Calculated properties

beta-Hf; DFT (PBEsol); volume per atom: 21.2 A^3/atom; vs observed: Hf (P63/mmc): volume 22.38 Å³/atom (diffraction)
cubic Ca₃NGe (space group Pm-3m); r2SCAN+rVV10; volume per atom: 21.9 A^3/atom; vs observed: volume 21.53 Å³/atom (diffraction)
tetragonal NaS₄I (space group I4₁/amd); LAK; volume per atom: 30.4 A^3/atom
SiGe (space group Pmma), -1.5% biaxial strain in the (001) plane; LAK; volume per atom: 21.7 A^3/atom